First-principles data

| Crystal | Symmetry | Method | Remark | Result | experiment |
|---|---|---|---|---|---|
| C15H12ClN3O | P-1, no. 2 | HSE06 hybrid DFT | - | calculated direct band gap 3.85 eV; calculated band-gap energy (incl. SOC) 3.85 eV | - |
| Han blue | P4/ncc, no. 130 | HSE06 hybrid DFT | - | calculated direct band gap 5.36 eV | - |
| Sc2Se3 | R-3c | HSE06 hybrid DFT | - | calculated direct band gap 2.13 eV; calculated band-gap energy (incl. SOC) 1.88 eV; calculated minimum direct band gap with spin-orbit coupling 2.00 eV | Sc2Se3 (Fddd): band gap 2.13 eV |
| α-ferrous sulfate | Cmcm, no. 63 | HSE06 hybrid DFT | - | calculated direct band gap 3.94 eV | - |
| KHg2ScCl8 | P-1, no. 2 | r2SCAN+rVV10 | - | calculated direct band gap 3.19 eV; calculated band-gap energy (incl. SOC) 3.00 eV | - |
| CsPrS2 | R-3m | HSE06 hybrid DFT | 4f levels left out | calculated direct band gap 3.39 eV | - |
| C3H10NBr | P2_1/m, no. 11 | r2SCAN+rVV10 | - | calculated direct band gap 5.61 eV | - |
| CaSeO3 | Pnma | HSE06 hybrid DFT | - | calculated direct band gap 5.84 eV; calculated band-gap energy (incl. SOC) 5.64 eV | - |
| CaMnO3 | Imma | r2SCAN+U | - | calculated direct band gap 1.33 eV | CaMnO3 (Pnma): band gap 1.55 eV (onset of optical conductivity) |
| AgHgSI | P212121 | HSE06 hybrid DFT | - | calculated direct band gap 2.47 eV; calculated band-gap energy (incl. SOC) 2.37 eV; calculated minimum direct band gap with spin-orbit coupling 2.37 eV | - |
| TlSbB2O6 | Cc, no. 9 | r2SCAN meta-GGA | - | calculated direct band gap 3.81 eV; calculated band-gap energy (incl. SOC) 3.80 eV | - |
| K2LiLuSb2 | Ibam, no. 72 | HSE06 hybrid DFT | - | calculated direct band gap 1.71 eV; calculated band-gap energy (incl. SOC) 1.65 eV; calculated minimum direct band gap with spin-orbit coupling 1.70 eV | - |
| potassium metaarsenate | P2_12_12_1, no. 19 | HSE06 hybrid DFT | - | calculated direct band gap 5.46 eV; calculated band-gap energy (incl. SOC) 5.40 eV | - |
| Y3InO6 | R-3, no. 148 | GW (G0W0@r2SCAN) | - | calculated direct band gap 5.88 eV; quasiparticle renormalization factor Z at the VBM 0.78; spectral weight of the quasiparticle peak at the CBM 0.84; calculated band-gap energy (incl. SOC) 5.70 eV; calculated minimum direct band gap with spin-orbit coupling 5.87 eV | Y1.5In0.5O3 (alloy, Ia-3): band gap 4.7 eV (film, UV-vis transmission) |
| Cs2Pu(PO4)2 | P-3m1 | r2SCAN meta-GGA | - | calculated direct band gap 1.51 eV; calculated band-gap energy (incl. SOC) 1.30 eV | - |
| delafossite AgFeO2 | R-3m | HSE06 hybrid DFT | - | calculated direct band gap 2.74 eV | optical gap 1.82 eV (3-layer polytype, powder, diffuse reflectance) |
| α′-europium orthosilicate | - | HSE06 hybrid DFT | - | calculated direct band gap 2.19 eV | Eu2SiO4 (P21/c): band gap 2.5 eV (295 K, optical absorption edge) |
| NaUS3 | P21/m | HSE06 hybrid DFT | - | calculated direct band gap 2.14 eV | - |
| Nb3Ni5Sb5 | C2, no. 5 | r2SCAN meta-GGA | - | calculated direct band gap 0.75 eV; calculated band-gap energy (incl. SOC) 0.54 eV | - |
| Na2BiAuCl6 | P1 | HSE06 hybrid DFT | - | calculated direct band gap 4.40 eV; calculated band-gap energy (incl. SOC) 3.22 eV; calculated minimum direct band gap with spin-orbit coupling 3.30 eV | - |
| Na2UNp2Se6 | C2/m | HSE06 hybrid DFT | - | calculated direct band gap 1.70 eV | - |
| PmSeCl | P2_1/m, no. 11 | HSE06 hybrid DFT | 4f levels left out | calculated direct band gap 3.15 eV | - |
| C4H10I3NZr | P-1, no. 2 | r2SCAN+rVV10 | - | calculated direct band gap 2.21 eV; calculated band-gap energy (incl. SOC) 2.15 eV | - |
| apatite-type Ba5Mn3O12F | - | HSE06 hybrid DFT | - | calculated direct band gap 3.64 eV | - |
| Nb3SI3Br4 | P3m1, no. 156 | HSE06 hybrid DFT | - | calculated direct band gap 1.52 eV; calculated band-gap energy (incl. SOC) 1.37 eV; calculated minimum direct band gap with spin-orbit coupling 1.37 eV | - |
| Cs2Rb3TlI6 | C2/m | r2SCAN+rVV10 | - | calculated direct band gap 3.95 eV; calculated band-gap energy (incl. SOC) 3.49 eV | - |
| Rb2AcBiSe4 | P2/m, no. 10 | HSE06 hybrid DFT | - | calculated direct band gap 2.52 eV; calculated band-gap energy (incl. SOC) 1.86 eV; calculated minimum direct band gap with spin-orbit coupling 2.03 eV | - |
| CaMg(AsO4)F | C2/c | HSE06 hybrid DFT | - | calculated direct band gap 6.32 eV; calculated band-gap energy (incl. SOC) 6.32 eV | - |
| Li2UAt6 | P-31m, no. 162 | HSE06 hybrid DFT | - | calculated direct band gap 2.19 eV | - |
| PdSO3 | P21/m | HSE06 hybrid DFT | - | calculated direct band gap 2.70 eV; calculated band-gap energy (incl. SOC) 2.37 eV | - |
| NaBa2LaF8 | I-4m2 | HSE06 hybrid DFT | - | calculated direct band gap 8.85 eV; calculated band-gap energy (incl. SOC) 8.73 eV | - |
| InCrS2 | Cm | r2SCAN meta-GGA | - | calculated direct band gap 1.40 eV | - |